Simulation summary

Within r2SCAN+rVV10, Ba2PtTe (Fm-3m) is found to have a lowest optical vibration of 28 cm⁻¹ and a highest vibration at Γ, with the longitudinal shift of 138 cm⁻¹.

ZnIn2I4 (P21) was studied in HSE06 with spin-orbit coupling, where its theoretical band gap equals 2.7 eV.

Within r2SCAN+rVV10, vanadyl phosphate (P4/n) is found to have an energy above competing phases of 21 meV/atom.

Li2MoZn7 (Cmmm) was studied in a learned potential, at 300 K with vibrations, on a structure that the potential relaxed and DFT didn't, where its volume at 300 K with vibrations by a learned potential equals 14.60 Å³ per atom.

Within r2SCAN+rVV10, ordered ZrI1.5Cl0.5 (Pmn21) is found to have a mean electron effective mass of 1.15 electron masses.

Ga4Ti2Zr (I4/mmm) was studied in r2SCAN, where its net magnetic moment equals 0.0 μB per atom.

Within r2SCAN, tellurium dioxide (P212121) is found to have an electronic permittivity of 4.70. Experiment gives TeO2 (alpha, tetragonal paratellurite, P41212) an electronic permittivity of 5.38 (single crystal, along c, 300 K, FT-IR reflectance).

Sr6ZnH12Br2 (P-3) was studied in r2SCAN, where its density equals 3.97 g/cm³ and its cohesive energy equals 2.86 eV/atom.

Within PBEsol, PtAg (P63/mmc) is found to have a resistivity at 300 K of 4 μΩ cm.

MgO4Rb2Sn (P2/m) was studied in r2SCAN, where its density equals 5.43 g/cm³, its energy above competing phases equals 90 meV/atom and its cohesive energy equals 4.20 eV/atom.

Within r2SCAN, from the optical spectrum, Cu2La2Mg (Cmmm) (wavelength: 633, thickness: 10) is found to have a plasma energy of the free electrons of 3.45 eV.

Within r2SCAN+rVV10, Rb2NaTlCl4 (R-3m) is found to have a density of 4.15 g/cm³ and a cohesive energy of 3.20 eV/atom.

Within an optimally tuned hybrid (PBE-based), IrP3Si3 (Cm) is found to have a tuned share of exact exchange at short range of 17.0 % and a spread of the Wannier function that it's tuned on of 3.59 Å².

Within the Bethe-Salpeter equation (on r2SCAN's bands), ordered Ga0.5Al0.5Cl2 (Pnna) is found to have a binding energy of the lowest singlet exciton by the Bethe-Salpeter equation of 1.121 eV, a height of the first bright exciton above the lowest singlet of 20 meV, a separation of the lowest singlet from the first that isn't dark of 20 meV, a total oscillator strength of the first bright exciton of 4.36 per nm³, a best-polarised oscillator strength of the first bright exciton of 13.1 per nm³ and a height of the lowest singlet exciton above the lowest triplet of 1145.9 meV.

wurtzite boron nitride was studied in r2SCAN, where its electronic permittivity equals 4.46, its lowest optical vibration at Γ equals 487 cm⁻¹, its highest vibration at Γ, with the longitudinal shift equals 1300 cm⁻¹ and its mean frequency of the polar vibrations equals 1044 cm⁻¹. Measurements on BN (cubic, F-43m) find an electronic permittivity of 4.5 (300 K).

Within r2SCAN+rVV10, demicheleite-(I) (bismuth sulfoiodide) (Pnma) is found to have a theoretical Kane energy of the transition across the least direct gap of 1.24 eV and a theoretical height of the onset of absorption above the band gap of 0.03 eV.

Within r2SCAN, indium(I) tetrafluoroborate (R3m) is found to have a density of 3.32 g/cm³, an energy above competing phases of 20 meV/atom and a cohesive energy of 4.72 eV/atom.

Ge2LiN3 (Cmc21) (gap: HSE06, wavelength: 589, thickness: 500) was studied in r2SCAN with independent particles and HSE06's gap, at long wavelengths, where its long-wave refractive index by independent particles equals 2.16 and its long-wave birefringence by independent particles equals 0.056.

antimony sulfoiodide (P3m1) was studied in r2SCAN+D4, where its formation energy equals -0.3 eV per atom. As measured, SbSI (phase not stated) has a formation enthalpy of -25.4 kcal/mol (vapour pressure measurement).

Po6SrTe2 (P21) was studied in r2SCAN, where its net magnetic moment equals 0.0 μB per atom.

Within HSE06, CaGa2N2 (P63/mmc) is found to have a net magnetic moment of 0.0 μB per atom.

Within Boltzmann equation in PET-MAD, on a structure that the potential relaxed and DFT didn't, GeNa2O6Te (R3) (temperature: 300) is found to have a mean lattice thermal conductivity at 300 K by the Boltzmann equation in a learned potential of 7.25 W/(m K), a lattice thermal conductivity in its best direction at 300 K by the Boltzmann equation in a learned potential of 9.39 W/(m K), a lattice thermal conductivity in its worst direction at 300 K by the Boltzmann equation in a learned potential of 2.97 W/(m K), a ratio of the best direction's lattice thermal conductivity to the worst's at 300 K by the Boltzmann equation in a learned potential of 3.16, a mean lattice thermal conductivity with one isotope of each element at 300 K by the Boltzmann equation in a learned potential of 7.33 W/(m K) and a mean width of the phonons, as a share of their frequency, at 300 K by the Boltzmann equation in a learned potential of 1.5 %.

ZrNb3C4 (P-3m1) was studied in PBEsol, where its logarithmic mean energy of the phonons that couple equals 33.1 meV, its London penetration depth without defects equals 78 nm, its coherence length without defects equals 14 nm, its spread of the superconducting gap over the Fermi surface equals 20 % and its product of λ and the phonons' mean square energy equals 1753 meV².

HfLi2N2 (P-3m1) was studied in r2SCAN (remark: without LO-TO splitting), where its highest zone-center phonon frequency equals 657 cm⁻¹.